Simulation summary

At the HSE06 hybrid DFT level, rhombohedral In2Al3P2As3 (R3m) ((11-20) plane strained biaxially by -1.5%) shows a calculated lowest direct band-gap energy E_dir of 1.785 eV.

According to HSE06 hybrid DFT, tetragonal BaCaW2O8 (I-4) (15 GPa) has a calculated lowest direct band-gap energy E_dir of 5.673 eV.

According to DFT (PBE), InGaScAlO6 (R3) (-1.5% uniaxial strain along [0001]) has a calculated lowest direct band-gap energy E_dir of 2.954 eV.

At the HSE06 hybrid DFT level, 4H-silicon shows a calculated lowest direct band-gap energy E_dir of 2.014 eV. Experimentally, Si (phase not stated) has a smallest direct gap of 3.4 eV (4.2 K, at Γ point).

At the HSE06@PBE level, orthorhombic tridymite (silica) (C2221) (+2.4% axial strain along [100] at fixed cross-section) shows a calculated lowest direct band-gap energy E_dir of 7.304 eV. Experiment gives unstrained SiO2 (P42/mnm) an optical gap of 8.75 eV (single crystal, 290 K, optical absorption threshold).

At the DFT (PBE) level, CuNbO3 (Cmcm) shows a calculated lowest direct band-gap energy E_dir of 0.188 eV. In experiments on CuNbO3 (C2/m), the smallest direct gap is 2.09 eV (powder, diffuse reflectance).

At the PBE0@PBE level, trigonal CdZnTe2 (P3m1) (+1.5% axial strain along [11-20] at fixed cross-section) shows a calculated lowest direct band-gap energy E_dir of 2.201 eV.

At the r2SCAN meta-GGA level, rhombohedral CaCNSb (R3m) shows a calculated lowest direct band-gap energy E_dir of 0.912 eV.